Simulation summary

HI3 [P21/m], at 3 GPa; r2SCAN+D3(BJ); theoretical smallest direct gap 0.410 eV
Al2Si2P3Br3, sheet; N12-SX; theoretical smallest direct gap 3.493 eV
Al3GaBP5 [No. 8], +2% uniaxial strain along [001], other dimensions held; HSE06 hybrid DFT; theoretical smallest direct gap 1.881 eV; elastic strain energy 3.708 meV atom⁻¹; tension-positive uniaxial stress 3.244 GPa
Al2SSe2 [No. 109], at 2 GPa; TM; theoretical smallest direct gap 2.443 eV
sodium indium fluoride Na5InF8 [No. 82]; rSCAN; theoretical smallest direct gap 5.413 eV
Bi2TlS4Cl [No. 12], at 1.5 GPa; SCAN0; theoretical smallest direct gap 2.903 eV
cesium rubidium copper antimonide Cs4RbCuSb2 [No. 166], +2% uniaxial strain along [1-100], other dimensions held; HLE17; theoretical smallest direct gap 1.374 eV
Li8SnPbO8 [Amm2]; evGW0@PBEsol; theoretical smallest direct gap 4.146 eV
Al4BAs3Sb2 [Cm]; HSE06 hybrid DFT; theoretical smallest direct gap 1.330 eV
Al3ScO6 [R-3]; HSE06 hybrid DFT; theoretical smallest direct gap 6.254 eV
silver copper aluminum sulfide AgCuAl2S4 [No. 121], at 10 GPa; SOGGA; theoretical smallest direct gap 1.728 eV
C22H12S4 [P-1], at 1 GPa; RS-DDH; theoretical smallest direct gap 2.888 eV
magnesium bromide MgBr2 [No. 225]; HSE06 hybrid DFT; theoretical smallest direct gap 3.538 eV [experiment: MgBr2 (P-3m1): band gap = 8.2 eV]
lead cadmium telluride PbCdTe2 [No. 160]; MS2; theoretical smallest direct gap 1.469 eV
Cs-Au-Bi compound Cs2AuBi [No. 63], -1.5% biaxial strain in the (001) plane; HSE06 hybrid DFT; theoretical smallest direct gap 1.308 eV; elastic strain energy 1.582 meV atom⁻¹; average of the two in-plane principal stresses (tension taken as positive) -0.381 GPa
β-Al2TiO5 [No. 63]; WC; theoretical smallest direct gap 3.290 eV
rubidium potassium lead arsenide RbKPb2As2 [No. 156]; DFT (PBEsol); theoretical smallest direct gap 0.686 eV
C14H14I6Sn [No. 9], at 3 GPa; B3PW91; theoretical smallest direct gap 1.493 eV
lanthanum lead iodide La2PbI2 [No. 166]; evGW0@r2SCAN; theoretical smallest direct gap 1.016 eV; median energy of optical excitations 2.676 eV
TiSeS [No. 115]; DFT-LDA; theoretical smallest direct gap 1.024 eV
Sr2CaB6O12 [No. 148], on the lattice of Ba2CaB6O12; HSE06 hybrid DFT; theoretical smallest direct gap 6.889 eV; median energy of optical excitations 13.73 eV
C16H4F10N4 [No. 2], at 2 GPa; DSH; theoretical smallest direct gap 4.967 eV
C5FeO5 [No. 15], at 4 GPa; HSE06+D3; theoretical smallest direct gap 4.764 eV
chalcopyrite AgAlSe2 [No. 122], +1% biaxial strain in the (001) plane, other dimensions held; HSE06 hybrid DFT; theoretical smallest direct gap 2.270 eV; elastic strain energy 1.749 meV atom⁻¹; average of the two in-plane principal stresses (tension taken as positive) 1.173 GPa [experiment: unstrained AgAlSe2 (I-42d): band gap = 2.7 eV (powder, diffuse reflectance)]
strontium tungsten oxide SrWO4 [No. 141]; DD-r2SCANH; theoretical smallest direct gap 7.878 eV
ordered Sn0.5Si1.5O3 [No. 146]; DD-PBE0; theoretical smallest direct gap 3.393 eV
Hg2BeSTe2 [I-4m2]; HSE12; theoretical smallest direct gap 1.169 eV
Bi2Si2O7 [No. 12], +0.5% biaxial strain in the (001) plane; DD-r2SCANH; theoretical smallest direct gap 4.314 eV
C6H11NO5 [No. 1], +1.5% uniaxial strain along [010], other dimensions held; HSE06+D3(BJ); theoretical smallest direct gap 6.797 eV
indium sulfide In6S7 [No. 11], -1.5% biaxial strain in the (010) plane; HSE06 hybrid DFT; theoretical smallest direct gap 0.673 eV [experiment: unstrained In6S7 (P21/m): band gap = 0.64 eV (single crystal, electrical conductivity and Hall coefficient against temperature)]
AgAlGeO4 [I-4], -2.4% biaxial strain in the (001) plane; DD-PBE0; theoretical smallest direct gap 3.249 eV
C4HN5 [No. 14]; HSE06+D3(BJ); theoretical smallest direct gap 5.161 eV; reciprocal of the direction-averaged inverse hole effective mass 4.729 m0